CdSiN2 [Pna2_1, no. 33] | r²SCAN+D4 | volume 11.7 Å³ per atom
NiSeO4 [Cmcm, no. 63] | r²SCAN+U | volume 11.7 Å³ per atom; vs expt.: volume 11.58 Å³/atom (diffraction)
La3YSc4O12 [Pm] | r²SCAN | volume 13.1 Å³ per atom
ZrCuSiAs-type ZnLaAsO [P4/nmm, no. 129] | r²SCAN | volume 19.0 Å³ per atom
Ni2TiSi [Fm-3m] | r²SCAN | volume 11.8 Å³ per atom
Ba2In7Ge [P-4m2] | r²SCAN | volume 29.6 Å³ per atom
defect chalcopyrite CdGa2S4 [I-4] | r²SCAN | volume 22.8 Å³ per atom; vs expt.: volume 22.37 Å³/atom (diffraction)
NiTlAsO4 [R-3, no. 148] | r²SCAN | volume 15.4 Å³ per atom
Ga2Cu2Er [I4/mmm, no. 139] | r²SCAN | volume 16.6 Å³ per atom
NiCoS4 [P21/c] | r²SCAN | volume 14.7 Å³ per atom
Ru3ThC [Pm-3m, no. 221] | r²SCAN | volume 14.9 Å³ per atom
CoNd2S [R-3m, no. 166] | r²SCAN | volume 24.4 Å³ per atom
In6Se7 [P2_1/m, no. 11] | PBEsol | volume 25.3 Å³ per atom; vs expt.: In6Se7 (P21): volume 25.55 Å³/atom (diffraction)
Ag2PrLiP2 [P-3m1, no. 164] | r²SCAN+rVV10 | volume 18.3 Å³ per atom
K3ScV2O8 [P-3m1] | PBEsol | volume 15.1 Å³ per atom; vs expt.: volume 15.36 Å³/atom (293 K, diffraction)
SnIrZr [P-62m, no. 189] | r²SCAN | volume 19.3 Å³ per atom; vs expt.: volume 18.88 Å³/atom (diffraction)